r2SCAN+U run on ilmenite-type NiTiO3 (remark: without LO-TO splitting) finished: top optical phonon = 706 cm-1; vs expt.: highest zone-centre phonon = 705 cm⁻¹ (powder, Raman spectroscopy)
r2SCAN run on CaIr2Si2 (No. 139) finished: bulk modulus = 152 GPa
HSE06+D3 run on ZnBeS2 (No. 160) finished: energy of formation = -1.0 eV/atom
HSE06 with spin-orbit coupling where it matters, at 300 K run on InGaSeS2 (No. 36) finished: density-of-states mass of the holes in HSE06 = 2.41 mₑ
Meep, on r2SCAN run on Sc3Co2ZnIn3 (No. 174) finished: wire-grid extinction ratio at 248 nm = 27.7 dB, wire-grid transmittance at 248 nm = 47 %
r2SCAN+rVV10 run on In5Bi3 (No. 140) finished: density = 8.81 g/cm³, energy above competing phases = 55 meV/atom, cohesive energy = 2.57 eV/atom, states at Fermi level = 0.49 per eV per atom
r2SCAN+U run on Cu2CdO4 (No. 141) finished: energy of formation = -0.8 eV/atom
r2SCAN+rVV10 run on Ba2OTe (No. 129) finished: energy of formation = -2.5 eV/atom